At the r²SCAN level, Fe19Ga3GeTe4 (Pmm2, orthorhombic) shows a K0 of 102 GPa.
At the r²SCAN level, Ti4Nb2WSb (I4/mmm, tetragonal) shows a K0 of 143 GPa.
In experiments on Hf3N4 (I-43d), the bulk modulus is 227 GPa (powder, compression measurements). According to r²SCAN, hafnium(IV) nitride (P2/c, monoclinic) has a K0 of 192 GPa.
At the r²SCAN level, Ti2CuHg (P4mm, tetragonal) shows a K0 of 123 GPa.
At the r²SCAN level, Pt8AlSnGe6 (Pm, monoclinic) shows a K0 of 156 GPa.
At the r²SCAN level, BaHfN2 (Pna21, orthorhombic) shows a K0 of 88 GPa.
At the r²SCAN level, Y8ON7 (Fm-3m, cubic) shows a K0 of 170 GPa.
According to r²SCAN, TaPtAl (Imma, orthorhombic) has a K0 of 229 GPa.
At the r²SCAN level, CeNiGa (Pnma) shows a K0 of 68 GPa.
According to r2SCAN+rVV10, Pt2BiSb (Pbcm) has a K0 of 134 GPa.
At the r²SCAN level, Er2Pt9Ga3 (C2/c, monoclinic) shows a K0 of 187 GPa.
According to r²SCAN, PdPt3Sc4O14 (Pmna, orthorhombic) has a K0 of 224 GPa.